Simulation summary

formula & symmetry & system & functional & theoretical E_gap [eV] & experimental value \\
\hline
Mo₂WTa & C2/m & - & r2SCAN & 0.00 & - \\
Ga3NPAs & Imm2 & - & PBEsol & 0.00 & - \\
LaIr2B2N & I4/mmm & +1.6% uniaxial strain along [001] & HSE06 & 0.00 & - \\
tetragonal zircon VBiO₄ & I4₁/amd & +4.5% uniaxial strain along [001] & LDA+U & 2.68 & - \\
GaBa & R3̄m & -3% uniaxial strain along [11-20] & HSE06 & 0.00 & - \\
Rb₃CsBr₈ & Cm & - & PBEsol+D3(BJ) & 1.89 & - \\
B2 CuPd & - & -0.5% biaxial strain in the (111) plane & HSE06 & 0.00 & unstrained CuPd (Pm-3m): band gap = 0 eV (metallic, no gap) \\
HgNa₂Br₂I₂ & P1 & - & GW (G0W0@r²SCAN) & 4.74 & - \\
Li2AcInSe3S & Cm & - & HSE06 & 2.91 & - \\
MgPtPd2 & P4/mmm & -1% biaxial strain in the (001) plane & LAK & 0.00 & - \\
InBa₂O₃F & P4/nmm & +1% biaxial strain in the (001) plane & GW (G0W0@HSE06) & 4.15 & unstrained InBa2O3F (P4/nmm): band gap = 4.28 eV (powder, diffuse reflectance) \\
Hg₄BeSe₅ & I4̄ & - & vdW-DF2 & 0.00 & - \\
HfZn₂O₄ & Fd3̄m & - & LDA & 2.71 & - \\
KCs₃Se₂ & P4̄m2 & on the lattice of Cs3KS2 & PBEsol0 & 3.38 & - \\
CoRhMo₂ & Pmmm & - & LDA & 0.00 & - \\
hexagonal La₂O₃ & P3̄m1 & +3.6% shear strain between [1-100] and [0001] & SCAN & 4.20 & unstrained La2O3 (P-3m1): band gap = 5.34 eV (optical spectra) \\